Computed values

Within r²SCAN+D3(BJ), Janus SSeSn in #156 is found to have a volume of 25 Å³/atom. Within PET-OMat-S (machine-learned potential), BaMn2As2 in I4/mmm (remark: not the ground state) is found to have a volume of 20 Å³/atom. Within PET-OMat-S (machine-learned potential), Au5Bi in R32 is found to have a volume of 20 Å³/atom. In experiments on SnO2 (P42/mnm), the volume is 11.97 Å³/atom (diffraction). Within DFT-r2SCAN, SnO2 in P3121 is found to have a volume of 17 Å³/atom. monoclinic GeN4Si2 in #11 was studied in PET-OMat-S (machine-learned potential), where its volume equals 11 Å³/atom. Within DFT-r2SCAN, monoclinic BrPPbSn in #10 is found to have a volume of 29 Å³/atom. When GaP (F-43m) is measured, the volume is 20.24 Å³/atom (diffraction). zincblende gallium phosphide in #216 was studied in optB88-vdW, where its volume equals 21 Å³/atom. Within GFN1-xTB (tight binding), InSb2Ga6Al3P12 in C2 is found to have a volume of 23 Å³/atom. Within MACE-MPA-0 (machine-learned potential), orthorhombic Cd3Se2Te in #36 is found to have a volume of 32 Å³/atom. tetragonal scandium tantalate in #119 was studied in DFT-PBEsol, where its volume equals 13 Å³/atom. orthorhombic ordered AlP0.4As0.4Sb0.2 in #44 was studied in PET-OMat-S (machine-learned potential), where its volume equals 24 Å³/atom. Within PBE+D3(BJ), trigonal ordered InSe0.5S0.5 in #156 is found to have a volume of 27 Å³/atom. monoclinic ordered AgAlSe0.5S1.5 in #5 was studied in MACE-MPA-0 (machine-learned potential), where its volume equals 23 Å³/atom. Within DFT-PBE, cubic InLi3 in #225 is found to have a volume of 18 Å³/atom. trigonal MnNbP2 in #164 was studied in DFT-PBEsol, where its volume equals 14 Å³/atom. wurtzite GaSb in P63mc was studied in PET-OMAD-S (machine-learned potential), where its volume equals 28 Å³/atom. Within SevenNet-0 (machine-learned potential), monoclinic BiGe2SbSe3Te2 in #8 is found to have a volume of 30 Å³/atom. As measured, PbSe (Fm-3m) has a volume of 28.45 Å³/atom (120 K, diffraction). Within DFT-PBE, rocksalt lead selenide is found to have a volume of 30 Å³/atom. When CaWO4 (I41/a) is measured, the volume is 13.03 Å³/atom (diffraction). scheelite calcium tungstate was studied in PET-OMAD-S (machine-learned potential), where its volume equals 13 Å³/atom. Zr3Si3N8 in C2 was studied in DFT-PBE, where its volume equals 12 Å³/atom. In the lab, O5TaV (Pnma) shows a volume of 16.19 Å³/atom (diffraction). monoclinic O5TaV in #11 was studied in CHGNet 0.3.0 (machine-learned potential), where its volume equals 13 Å³/atom. Experimentally, Sn (I4/mmm) has a volume of 29.51 Å³/atom (diffraction). Within DFT-PBE, body-centered tetragonal tin in #139 is found to have a volume of 28 Å³/atom. Within PET-OMat-S (machine-learned potential), cubic In3N4Y in #221 is found to have a volume of 14 Å³/atom. monoclinic B2OS5Sc2 in #5 was studied in DFT-PBE, where its volume equals 18 Å³/atom. Experimentally, TiSe (Pnma) has a volume of 17.56 Å³/atom (diffraction). orthorhombic titanium monoselenide in #62 was studied in SevenNet-0 (machine-learned potential), where its volume equals 18 Å³/atom. cubic ordered Hf0.25Ti0.75N in #221 was studied in DFT-PBEsol, where its volume equals 10 Å³/atom. Within PET-OMAD-S (machine-learned potential), orthorhombic AuGe2Zn in #31 (remark: doubtful: it relaxed to a cell whose proportions differ from the given one's by over 8%) is found to have a volume of 18 Å³/atom. orthorhombic titanium aluminide in #47 was studied in MACE-MPA-0 (machine-learned potential), where its volume equals 17 Å³/atom. orthorhombic ordered PtGe0.5Si0.5 in #31 was studied in DFT-PBEsol, where its volume equals 16 Å³/atom. ScSb3Se2Te4 in Pm was studied in PET-MAD-S 1.6+D3(BJ) (machine-learned potential), where its volume equals 30 Å³/atom. monoclinic ordered BeZn2S1.5Se1.5 in #8 was studied in DFT-PBEsol, where its volume equals 19 Å³/atom. rhombohedral Bi3Hf6SbW6 in #146 was studied in PET-OMAD-S (machine-learned potential), where its volume equals 19 Å³/atom.